First-principles data

With PBE, we obtain for hexagonal TaIr3 (P6_3/mmc) a mean atomic volume of 15 Å3/atom. As measured, TaIr3 (Pm-3m) has a volume of 14.67 Å³/atom (diffraction).